When PdO (P42/mmc) is measured, the volume is 12.23 Å³/atom (diffraction). r2SCAN predicts that tetragonal PdO in P42/mmc has a mean atomic volume of 12.5 Å3/atom.
SevenNet-l3i5 (machine-learned potential) gives tetragonal Al5Cu2NiCo2 in P4mm (biaxially strained by -0.75% in the (001) plane) a mean atomic volume of 12.6 Å3/atom.
PBE+D3(BJ) gives rhombohedral BiSb3Te6 in R3m (ε_[1-100] = +0.5%, uniaxial) a mean atomic volume of 32.1 Å3/atom.
When P2O5 (Fdd2) is measured, the volume is 12.45 Å³/atom (diffraction). PBE+D3 predicts that O-form P2O5 has a mean atomic volume of 12.5 Å3/atom.
MACE-MPA-0 (machine-learned potential) predicts that cubic NbTaLi2O6 in Fm-3m (at 2.5 GPa) has a mean atomic volume of 12.4 Å3/atom.
MACE-MPA-0 (machine-learned potential) predicts that cubic SnInSc6C2 in Fm-3m (ε_[110] = +1%, uniaxial) has a mean atomic volume of 18.7 Å3/atom.
MACE-MPA-0+D3(BJ) (machine-learned potential) predicts that Cd2SeTe in P3m1 has a mean atomic volume of 32.0 Å3/atom.
PBE gives monoclinic Co3Ho2Ge5 in C2/c a mean atomic volume of 16.2 Å3/atom.